DFT results

compound  space group  case  method  remark  result  expt.
orthorhombic TlHgCl$_{3}$  Pnma  -  r2SCAN+D3  D3 may have made this false  volume 27.6 Å^3/atom  -
farringtonite Mg3(PO4)2  P21/c  -  revTPSS  -  a-axis length 5.108 Å; cell parameter along the b axis 8.277 Å; cell length c 8.901 Å; unit cell parameter beta 120.88 °  a = 5.079 Å (298 K, powder XRD, on the paper's own axes)
orthorhombic CsTmCdTe$_{3}$  Cmcm  at the r2SCAN+rVV10 geometry  HISS  4f levels left out  computed minimum direct band gap 2.55 eV  band gap 2.01 eV (orthorhombic)
CaF2  Fm-3m  -  PBE  -  highest zone-centre mode frequency (LO/TO splitting included) 448 1/cm; zone-center LO phonon frequency 448 1/cm  zone-centre LO phonon 463 cm⁻¹ (infrared absorption)
Ti5Si3  P63/mcm  -  vdW-DF3-opt2  -  bulk elastic modulus 145 GPa  bulk modulus 140 GPa (single crystal, Hill average of elastic constants measured by resonance)
monoclinic CuHg(SeO$_{3}$)$_{2}$  P2$_{1}$/c  -  optB88-vdW  -  volume 14.9 Å^3/atom  volume 14.51 Å³/atom (293 K, diffraction)
rock-salt NdN  -  -  vdW-DF2  4f levels left out  computed minimum direct band gap 0.21 eV  -
rhombohedral Li$_{3}$Al$_{2}$  R-3m  -  BLYP  -  heat of formation -0.29 eV atom⁻¹  -
rhombohedral S  -  -  vdW-DF-cx  -  volume 22.1 Å^3/atom  volume 24.10 Å³/atom (diffraction)
spinel ZnCo$_{2}$O$_{4}$  -  based on the r²SCAN + U crystal structure  HSE06  -  computed bandgap 3.96 eV  ZnCo2O4 (Fd-3m): optical gap 2.26 eV (film, optical transmission)
delafossite CuFeO2  R-3m  -  r2SCAN+rVV10  without LO-TO splitting  maximum zone-center phonon frequency (no LO-TO splitting) 682 1/cm  highest zone-centre phonon 692 cm⁻¹ (delafossite 3R rhombohedral, single crystal, 300 K, polarized micro-Raman)
monoclinic KPb$_{2}$Cl$_{5}$  P2$_{1}$/c  -  HSEsol  it relaxed far from the starting structure  computed minimum direct band gap 4.65 eV  band gap 4.79 eV (monoclinic)
orthorhombic Li$_{2}$SiO$_{3}$  Cmc2$_{1}$  -  vdW-DF2  -  a-axis length 9.459 Å; cell parameter along the b axis 5.437 Å; cell length c 4.778 Å  a = 9.36, b = 5.395, c = 4.675 Å (diffraction, on the paper's own axes)
8H hexagonal perovskite LiBa$_{4}$Ta$_{3}$O$_{12}$  -  -  PBE0  -  heat of formation -3.09 eV atom⁻¹  -
trirutile CoTa$_{2}$O$_{6}$  -  -  r2SCAN+rVV10  -  cohesive energy 7.04 eV atom⁻¹  -
perovskite KCoF$_{3}$  Pm-3m  -  PBEsol+U  on the crystal relaxed again in that  optical dielectric constant 2.54  electronic permittivity 2.18 (infrared reflectivity fit)